First-principles data

Within PBEsol, a freestanding sheet of niobium(IV) sulfide (NbS₂) (uniaxially strained in-plane by +3%, normal to a shortest lattice vector) is found to have a density of states within about 0.2 eV of the Fermi level of 0.855 states/eV per atom, an energy relative to the unstrained cell of 7.993 meV/atom and a uniaxial stress, positive in tension of 2.758 N/m.
Within HSE06@PBE, monoclinic TaSbO₅ (Pm) is found to have a calculated smallest direct gap of 3.373 eV.
Within rVV10, ScBN2 (P-6m2) is found to have a lowest optical phonon at the zone centre (negative if imaginary) of -426.5 cm⁻¹.
rock-salt potassium fluoride was studied in LDA, where its density equals 2.815 g/cm³, its mean distance to the nearest neighbour equals 2.578 Å, its lattice constant a equals 5.156 Å and its mean distance from the K site to its 6 nearest neighbours equals 2.578 Å. Experimentally, KF (Fm-3m) has a density of 2.524 g/cm³ (carobbiite, calculated from X-ray cell) and a = 5.34 Å (rock-salt, powder X-ray diffraction).
Within PBEsol, 18H-carborundum (P3m1) ((11-20) biaxial strain, ε = -2%) is found to have a lattice constant a of 3.040 Å, a lattice constant c of 44.45 Å, a density of 3.322 g/cm³, a mean distance to the nearest neighbour of 1.860 Å, a shortest distance from Si to its first shell of neighbours of 1.859 Å and a longest distance from Si to its first shell of neighbours of 1.875 Å. In the lab, unstrained SiC (19H, P3m1) shows a = 3.079, c = 47.85 Å. In the lab, unstrained SiC (4-layer polytype, P63mc) shows a density of 3.19 g/cm³ (ceramic, sintered, mixed 4H/6H, powder with 0.22 wt% O).
trigonal ordered Mg₀.₅Zn₀.₅O (P3m1) ((0001) biaxial strain, ε = +3.6%) was studied in PET-OMAD-S (machine-learned potential), where its volume equals 12 Å³/atom.
Within PBE, wurtzite cadmium monoxide (P6₃mc) is found to have a volume of 17 Å³/atom. Experimentally, CdO (Fm-3m) has a volume of 12.94 Å³/atom (diffraction).
A freestanding sheet of ordered GaSe₀.₂₅S₀.₇₅ (uniaxially strained in-plane by -0.8%, normal to a shortest lattice vector) was studied in HSE06@PBE, where its calculated smallest direct gap equals 3.299 eV.
Within PBEsol, orthorhombic VTaS₅ (Amm2) is found to have a magnetic moment of 0.1 μB/atom.
Within revPBE, trigonal Be₂CaCS (P3m1) ((0001) biaxial strain, ε = +3.6%) is found to have a volume of 14 Å³/atom.
TiSiO4 (Cmmm) was studied in PBEsol (remark: without LO-TO splitting), where its highest zone-center phonon equals 850 cm-1.
Within revTPSS, rhombohedral TaGe₂Sb (R3m) is found to have a formation energy of 0.2 eV/atom.
Within PBE, AuAlS2 (C2/m) is found to have a formation energy of -0.4 eV/atom.
orthorhombic Sn₂CdMgO₆ (Pmn2₁) was studied in PBEsol (remark: doubtful), where its hole mass (harmonic mean over directions) equals 2.704 m_e.
orthorhombic CoCdF₄ (Cmmm) (shear strain of +1.5% between the [001] and [100] directions) was studied in PBE, where its magnetic moment equals 0.5 μB/atom.
Within r2SCAN, cubic AlCuCs₂Br₆ (Fm-3m) is found to have an electron effective mass of 0.22 m_e.
tetragonal Zn₈Cu₂Fe₃ (I-42m) was studied in PBE, where its lattice constant a equals 8.875 Å and its lattice constant c equals 8.909 Å.
Within PBE+D3(BJ), TiPtTe4 (P2/m) (at 2 GPa) is found to have a density of states within about 0.2 eV of the Fermi level of 0.581 states/eV per atom, a spin polarisation near the Fermi level of 15.51 % and a largest spin moment on one atom of 0.154 μB.
Within PBEsol, rhombohedral anhydrous lithium hydroxide (LiOH) (R3m) (-3% [0001] uniaxial strain) (remark: doubtful) is found to have a shortest distance from O to its first shell of neighbours of 0.983 Å and a longest distance from O to its first shell of neighbours of 0.983 Å.
Within PBE, Ca2TiSnO6 (P4/mmm) (on the lattice of Sr2TiSnO6) is found to have a calculated band gap of 1.7 eV.
Within PBEsol, tetragonal NiFeMn₂ (P4/mmm) ((100) biaxial strain, ε = -2.25%) is found to have a magnetic moment of 1.8 μB/atom.
Within r²SCAN+rVV10, WMoN2 (Pmm2) (-0.75% uniaxial strain along [010]) is found to have a density of states within about 0.2 eV of the Fermi level of 0.509 states/eV per atom, a mean Fermi velocity of 5.476 10⁵ m/s, an energy relative to the unstrained cell of 1.081 meV/atom and a uniaxial stress, positive in tension of -4.561 GPa.
orthorhombic TiGeO₄ (Cmmm) was studied in PBEsol, where its shear modulus (Hill average) equals 122.1 GPa and its Young's modulus (Hill average) equals 312.0 GPa.
Within r2SCAN, monoclinic Nb₂Ti₄C₃N₃ (Pm) ((001) biaxial strain, ε = +0.8%) is found to have a calculated band gap of 0.0 eV.